Formula, Symmetry, Case, Functional, Volume [Å³/atom], expt.
Sn2PbSeTe2, P3m1, -, DFT (PBEsol), 30, -
θ-TaN, P6̄m2, +3.6% uniaxial strain along [0001], DFT (PBEsol), 11, unstrained TaN (P-6m2): volume 10.78 Å³/atom (diffraction)
Si2N2O, Cmc21, at 8 GPa, SCAN, 11, Si2N2O (Cmc21) at ambient pressure: volume 11.81 Å³/atom (diffraction)
MgCdZn₂O₄, P3m1, -2.25% biaxial strain in the (0001) plane, DFT (PBEsol), 13, -
Fe₃Pd₄Ni₂Si₃, P3̄m1, -, MACE-MPA-0 (machine-learned potential), 13, -
ZnGeSn₂N₄, I4̄, -1.6% biaxial strain in the (001) plane, CHGNet 0.3.0 (machine-learned potential), 14, -
BaSrTi₂O₆, Fm3̄m, +3% biaxial strain in the (001) plane, PET-OMat-S (machine-learned potential), 13, -
ordered MgS₀.₈Te₀.₂, R3̄m, -, PET-MAD-S 1.6 (machine-learned potential), 19, -
TiO₂, Fd3̄m, -1.6% uniaxial strain along [001], DFT (PBE), 25, unstrained TiO2 (P42/mnm): volume 10.39 Å³/atom (diffraction)
Mo₂Ta₃N₅, R3̄m, at 20 GPa, MACE-MPA-0 (machine-learned potential), 10, -
Ga2AsP, Cm, -1% uniaxial strain along [001], PET-OMat-S (machine-learned potential), 22, -
WTe2, Pmn21, -3.6% biaxial strain in the (001) plane, rev-vdW-DF2, 25, -
GaBiAl₂O₆, Pm, -, DFT (PBEsol), 11, -
Pb₂Sn₂Se₃S, I4/mmm, at 0.5 GPa, PET-OMat-S (machine-learned potential), 28, -
TiSiO₄, Imm2, at 7.5 GPa, DFT (r2SCAN), 16, -
TaNbMoP₃, Amm2, -, DFT (PBEsol), 15, -
galena (PbS), Fm3̄m, -, DFT (PBEsol), 26, "volume 25.91 Å³/atom (150 K, diffraction)"
CaSnO3, R-3, +0.5% uniaxial strain along [0001], PET-OMAD-S (machine-learned potential), 13, unstrained CaSnO3 (R-3): volume 13.29 Å³/atom (diffraction)
HfMoO₄, P2₁, -, PET-OMat-S (machine-learned potential), 11, -
C14 HfFe₂, -, -, PET-OMat-S (machine-learned potential), 14, -
Ta₃MoS₆, R3, -, DFT (PBEsol), 17, -
Ti₂TaNbCo₈, R3m, at 7.5 GPa, DFT (PBE), 12, -
Na3MnIn2, Fd-3m, -, DFT (PBE), 26, -
VMoS₅, I4mm, at 8 GPa, DFT (PBE), 26, -